{"formula": "Nb2O5", "sg": "Pmmn", "lab value": "Nb2O5 (orthorhombic T-phase, Pbam): band gap = 3.42 eV (powder, UV-vis spectroscopy)", "xc": "DFT-PBEsol", "calculated lowest direct band-gap energy E_dir [eV]": 2.897}
{"formula": "Al2Te3", "sg": "P3m1", "lab value": "Al2Te3 (hexagonal, P63mc): band gap = 2.3 eV", "xc": "HLE17", "calculated lowest direct band-gap energy E_dir [eV]": 1.632}
{"formula": "Sr2PtH4", "sg": "I4/mmm", "case": "+1% (001) biaxial strain", "xc": "DFT (r2SCAN)", "calculated lowest direct band-gap energy E_dir [eV]": 1.557}
{"formula": "delafossite CuGaO2", "case": "+0.5% (10-10) biaxial strain", "lab value": "CuGaO2 (Pna21): optical gap = 1.47 eV (at an unstated temperature, by diffuse reflectance, on a powder)", "xc": "r2SCAN50", "calculated lowest direct band-gap energy E_dir [eV]": 7.606}
{"formula": "Si7C", "sg": "I-42m", "case": "at 5 GPa", "xc": "sX-LDA", "calculated lowest direct band-gap energy E_dir [eV]": 0.592}
{"formula": "B2PAs", "sg": "Pmc2_1", "xc": "B3PW91", "calculated lowest direct band-gap energy E_dir [eV]": 2.316}
{"formula": "wurtzite ZnTe", "case": "+2.4% (0001) biaxial strain", "lab value": "ZnTe (P63mc): band gap = 2.3 eV (nanostructure, micro-photoluminescence of single nanowires at room temperature)", "xc": "DFT (r2SCAN)", "calculated lowest direct band-gap energy E_dir [eV]": 1.631}
{"formula": "Ruddlesden-Popper Ba2SnO4", "xc": "DFT-PBEsol", "calculated lowest direct band-gap energy E_dir [eV]": 3.087}
{"formula": "Sn2F3Br", "sg": "Cmcm", "xc": "DFT-PBEsol", "calculated lowest direct band-gap energy E_dir [eV]": 2.602}
{"formula": "Y2S3", "sg": "Fddd", "lab value": "Y2S3 (monoclinic, P21/m): band gap = 2.58 eV", "xc": "DD-RSH-CAM", "calculated lowest direct band-gap energy E_dir [eV]": 3.375}
{"formula": "YSeF", "sg": "P63/mmc", "xc": "DD-r2SCANH", "calculated lowest direct band-gap energy E_dir [eV]": 3.127}
{"formula": "cubic Hf3N4", "lab value": "band gap = 1.8 eV (cubic (c-Hf3N4))", "xc": "DD-RSH-CAM", "calculated lowest direct band-gap energy E_dir [eV]": 1.869}